tetragonal scheelite BiVO4 in I41/a by r2SCAN+D3 → calculated E$_g$^dir 2.46 eV
Sr(NO$_3$)$_2$ in Pa$\bar{3}$ by LAK → G (polycrystalline average) 15.4 GPa, isotropic modulus of elasticity E 40.6 GPa, isotropic Poisson ratio ν 0.314, elastic stiffness c11 48.9 GPa, elastic stiffness c12 30.2 GPa, elastic stiffness c13 30.2 GPa; vs measured: shear modulus = 13.8 GPa (298 K, Hill average of single-crystal elastic constants), Young's modulus = 30.9 GPa (293 K, Hill average of single-crystal elastic constants), Poisson's ratio = 0.302 (298 K, Hill average of single-crystal elastic constants), C11 = 42.81 GPa (298 K), C12 = 29.21 GPa (cubic, single crystal, 293 K)
3R-CuAlO$_2$ by B3LYP → ε$_∞$ 4.45; vs measured: electronic permittivity = 5.1 (single crystal, in the basal plane, fit to refractive-index dispersion from interference fringes)
6H-perovskite Ba$_3$ZnSb$_2$O$_9$ by DFT-PBEsol → cell length a 5.831 Å, lattice parameter c 14.470 Å; vs measured: a = 5.857 Å (6-layer polytype, 295 K, powder X-ray diffraction)
BaMn2As2 in I4/mmm by BEEF-vdW → spin moment at the Mn site 3.65 μ_B; vs measured: ordered moment = 3.88 μB (tetragonal ThCr2Si2-type, for Mn, 10 K, neutron powder diffraction)
rock-salt AgF in Fm$\bar{3}$m, with r2SCAN cell and atomic positions by HISS → calculated E$_g$^dir 4.06 eV; vs measured: smallest direct gap = 4.63 eV (single crystal, direct transition at zone centre)
Rb3Ti3O(PO4)3(P2O7) in Pca21 by DFT-PBE → V/N 14.4 A^3/atom
cotunnite-type SnCl$_2$ in Pnma by r2SCAN, corrected for spin-orbit coupling → heat of formation -1.13 eV/atom; vs measured: formation enthalpy = -325.1 kJ/mol (298 K, tabulated standard enthalpy of formation)
HgTe in F$\bar{4}$3m by optB86b-vdW → G (polycrystalline average) 11.9 GPa, isotropic modulus of elasticity E 32.3 GPa, isotropic Poisson ratio ν 0.360, elastic stiffness c11 47.0 GPa, elastic stiffness c12 34.2 GPa, elastic stiffness c13 34.2 GPa; vs measured: shear modulus = 14.6 GPa (290 K, Hill average from single-crystal stiffnesses), Young's modulus = 39.4 GPa (290 K, Hill average from single-crystal stiffnesses), Poisson's ratio = 0.344 (isotropic average of measured elastic constants), C11 = 54.8 GPa (zincblende, 290 K), C12 = 41.5 GPa
tetragonal CsAuCl3 perovskite in I4/mmm by rVV10 → cell length a 7.419 Å, lattice parameter c 10.879 Å; vs measured: a = 7.51, c = 10.89 Å (K7_6)
rock-salt EuS in Fm-3m by HSEsol → low-frequency dielectric constant 14.8; vs measured: static permittivity = 11.1
FeGe(OH)6 in P1 by DFT-r2SCAN → V/N 7.5 A^3/atom